Calculated properties

When zinc metagermanate ilmenite is calculated with r²SCAN, the static dielectric constant κ is 14.

We ran PBEsol on 8H-zinc sulfide (-0.8% biaxial strain parallel to (112̄0)) and found that its static dielectric constant κ is 9. Measurements on unstrained ZnS (zincblende, F-43m) find a static permittivity of 8.1.

When sodium tetrafluoroaurate (#140) is calculated with r²SCAN, the static dielectric constant κ is 5.

When ordered AgAlSeTe₀.₅S₀.₅ (#1) (at 6 GPa) is calculated with r²SCAN, the static dielectric constant κ is 9.

We ran r²SCAN on strontium gallate (#227) and found that its static dielectric constant κ is 12. Experiment gives SrGa2O4 (phase not stated) a static permittivity of 9.2 (ceramic, at microwave frequency, sintered at 1275 C).

When Rb₂PdS₂ (#71) (+1% uniaxial deformation along [100]) is calculated with PBEsol, the static dielectric constant κ is 9.

When ordered AlP₀.₇₅As₀.₂₅ (#115) is calculated with PBEsol, the static dielectric constant κ is 11.

We ran PBEsol on Na₂ZnSiSe₄ (#121) and found that its static dielectric constant κ is 13.

When SrPtO₃ (#63) is calculated with PBEsol (remark: doubtful), the static dielectric constant κ is 13.

When BaZrO3 (I4/mcm) is calculated with r²SCAN (remark: doubtful), the static dielectric constant κ is 54. When BaZrO3 (cubic perovskite, Pm-3m) is measured, the static permittivity is 40 (ceramic, 10 K, dielectric spectroscopy).

We ran r²SCAN on Th₂N₂ClF (#160) and found that its static dielectric constant κ is 15.

We ran r²SCAN on KMgBO3 (C2/c) and found that its static dielectric constant κ is 7.

We ran r²SCAN on cesium hafnium bromide (#166) and found that its static dielectric constant κ is 6.

We ran r²SCAN on hexagonal lithium peroxide (#194) (+2% biaxial strain parallel to (112̄0)) and found that its static dielectric constant κ is 10.

When Li2TaNbO6 (P1) is calculated with r²SCAN, the static dielectric constant κ is 14.

When Ag₂ZnO₂ (#72) is calculated with r²SCAN (remark: doubtful), the static dielectric constant κ is 7.